Co2Nb (Fd-3m, No. 227), biaxially strained by -1% in the (111) plane by GGA-PBEsol -> average volume per atom 12.0 A^3/atom; vs experiment: unstrained Co2Nb (Fd-3m): volume 12.95 Å³/atom (diffraction)
Al3RhRu4Ti2 (P4mm, No. 99), biaxially strained by -0.75% in the (110) plane by GGA-PBEsol -> average volume per atom 13.5 A^3/atom
SnOS (P4/nmm, No. 129) by LDA+U -> average volume per atom 15.1 A^3/atom
Mo2TiZrSi8 (Pm, No. 6) by PET-OMAD-S (machine-learned potential) -> average volume per atom 14.4 A^3/atom
CrB2 (P6_3/mmc, No. 194) by GGA-PBE -> average volume per atom 7.9 A^3/atom; vs experiment: CrB2 (P6/mmm): volume 7.82 Å³/atom (diffraction)
MoZrN2 (P-6m2, No. 187), under 5 GPa by GGA-PBEsol -> average volume per atom 10.5 A^3/atom
BaB6 (Pm-3m, No. 221) by GGA-PBEsol -> average volume per atom 10.9 A^3/atom; vs experiment: volume 11.11 Å³/atom (diffraction)
TiHf (Cmmm, No. 65) by MS2 -> average volume per atom 19.2 A^3/atom